DFT results

Ga2Al3NAs4 (R3m) was studied in r2SCAN, where its lattice constant a equals 3.850 Å, its lattice constant c equals 47.09 Å, its density equals 4.401 g/cm³ and its mean distance to the nearest neighbour equals 2.281 Å. Within PBEsol, FeCo$_4$Pt (F-43m) is found to have a density of states within about 0.2 eV of the Fermi level of 1.315 states/eV per atom, a spin polarisation near the Fermi level of -79.27 %, a shear modulus (Hill average) of 82.93 GPa, a Young's modulus (Hill average) of 221.9 GPa, an elastic constant C11 of 325.5 GPa and an elastic constant C12 of 180.2 GPa. Within r2SCAN, ordered Hf$_{0.5}$Zr$_{0.5}$PtPd$_2$ (P4/mmm) is found to have a formation energy of -0.98 eV/atom. Ru$_2$ZnGa (I4/mmm) (keeping the Fe$_2$ZnGa lattice) was studied in HSE06, where its theoretical band gap equals 0.00 eV. Within rev-vdW-DF2, CuC$_2$N$_3$ (copper(I) dicyanamide) (Cmcm) (under uniaxial strain of -2% in the [001] direction) is found to have an energy relative to the unstrained cell of 1.212 meV/atom and a uniaxial stress, positive in tension of -1.243 GPa. Ba$_2$SnIn (Cm) (under uniaxial strain of -1.5% in the [100] direction) was studied in r2SCAN, where its volume equals 46.8 Å³/atom. ordered Cd$_{0.4}$Zn$_{0.6}$S$_{0.2}$Te$_{0.8}$ (R3m) ([1-100], [11-20] shear strain component = +4.5%) was studied in HSE06, where its theoretical band gap equals 1.01 eV. C$_6$H$_{16}$I$_2$N$_2$Pd (C2/c) was studied in r2SCAN-L, where its mean electron effective mass equals 1.24 m_e. Within HISS, FePdS$_2$ (P-6m2) (under 16 GPa pressure) is found to have a density of states within about 0.2 eV of the Fermi level of 0.232 states/eV per atom. Within r2SCAN, V$_2$MoO$_8$ (Cmm2) ((010) biaxial strain, ε$_∥$ = +2%, ε$_⊥$ = 0) is found to have a theoretical band gap of 1.17 eV. Experimentally, unstrained Hf3N4 (I-43d) has a volume of 10.75 Å³/atom (diffraction). Th3P4-type trihafnium tetranitride (biaxial ε$_∥$ = +3%, (110) plane) was studied in rMS-RPBEl, where its volume equals 11.2 Å³/atom. RbLuTe$_2$ (P6$_3$/mmc) was studied in PBEsol, where its lowest optical phonon at the zone centre (negative if imaginary) equals 26.17 cm⁻¹, its mean electronic relative permittivity equals 6.926, its long-wavelength refractive index (mean over directions) equals 2.632 and its birefringence (extraordinary less ordinary index) equals -0.415. Within PBEsol, Ru$_3$PtAl$_4$ (R-3m) (biaxial ε$_∥$ = -1.5%, (0001) plane) is found to have a density of states within about 0.2 eV of the Fermi level of 0.381 states/eV per atom, an energy relative to the unstrained cell of 8.451 meV/atom and a mean in-plane stress, positive in tension of -6.814 GPa. GeTiO3 (P4mm) was studied in HSE06, where its volume equals 12.8 Å³/atom. HfZrTi2As2 (Cmcm) was studied in r2SCAN, where its formation energy equals -1.06 eV/atom. Mo₂ReS₄Se₂ (Cm, monoclinic) (-0.75% biaxial strain in the (001) plane) was studied in rev-vdW-DF2, where its theoretical band gap equals 0.00 eV. WAlSe$_4$ (Cmmm) was studied in PBEsol, where its formation energy equals -0.30 eV/atom. Mo$_2$Ni$_3$Au$_3$ (Pmmn) was studied in EAM (force field) (remark: doubtful: it relaxed to a cell whose proportions differ from the given one's by over 8%), where its shear modulus (Hill average) equals 35.61 GPa, its Young's modulus (Hill average) equals 98.78 GPa, its Poisson's ratio (Hill average) equals 0.387, its longitudinal speed of sound in a polycrystal equals 3.801 km/s, its transverse speed of sound in a polycrystal equals 1.633 km/s and its elastic Debye temperature equals 223.2 K. La2NiO4 (I4/mmm) (-1% biaxial strain in the (001) plane) was studied in r2SCAN, where its strain normal to the (001) plane equals 0.811 %. MgNi4Zn3 (P4/mmm) (on the lattice of MgPd4Zn3) was studied in r2SCAN+rVV10, where its density of states within about 0.2 eV of the Fermi level equals 0.363 states/eV per atom. ordered Cu$_2$ZnSi$_{0.5}$Ge$_{0.5}$Se$_3$Te (Pm) ([010], [100] shear strain component = +5.4%) was studied in PBEsol, where its energy relative to the unstrained cell equals 6.447 meV/atom and its shear stress equals 1.716 GPa. Within PBEsol, ordered LaLiSi$_{0.25}$Ge$_{0.75}$ (C2) is found to have a mean distance from the Li site to its 3 nearest neighbours of 2.455 Å. Within PBEsol, In$_3$Ga$_3$PAs$_5$ (R3) is found to have a volume of 24.9 Å³/atom. In experiments on C20H17ClN2O4 (P1) at ambient pressure, the volume is 10.29 Å³/atom (296 K, diffraction). Within PET-OMat-S+D3(BJ) (machine-learned potential), C$_{20}$H$_{17}$ClN$_2$O$_4$ (P1) (under 4.5 GPa pressure) is found to have a volume of 8.2 Å³/atom. MgCu2TiTe4 (Amm2) was studied in HSE06 (remark: doubtful: it includes the strain energy of another functional's geometry), where its energy relative to the I-42m order equals 61.20 meV/atom. Na$_2$ScFeO$_4$ (P2/m) was studied in PBEsol (remark: doubtful: the gap is so narrow that the bands may be crossed or inverted), where its theoretical band gap equals 0.13 eV. Ba$_2$Ir$_3$Pt (C2/m) was studied in BLYP (remark: doubtful: it includes the strain energy of another functional's geometry), where its energy relative to the R-3m order equals -2.540 meV/atom. YScGaN$_3$ (Imm2) was studied in LDA (VWN), where its hole mass (harmonic mean over directions) equals 0.599 m_e. Within optB88-vdW, MgPtNiIn (F-43m) (under uniaxial strain of -1% in the [111] direction) is found to have a theoretical band gap of 0.00 eV. Co$_3$BSn (Pm-3m) was studied in PBEsol+DMFT, where its theoretical band gap equals 0.00 eV. Within MACE-MPA-0 (machine-learned potential), Ba$_2$TaO$_4$ (I4/mmm) is found to have a shear modulus (Hill average) of 43.44 GPa, a Young's modulus (Hill average) of 108.3 GPa, an elastic constant C11 of 166.8 GPa, an elastic constant C12 of 44.72 GPa, an elastic constant C13 of 38.41 GPa and an elastic constant C33 of 92.71 GPa. Ba2HgMoO6 (Fm-3m) was studied in MACE-MPA-0 (machine-learned potential) (remark: without LO-TO splitting), where its highest zone-center phonon frequency equals 770 cm-1.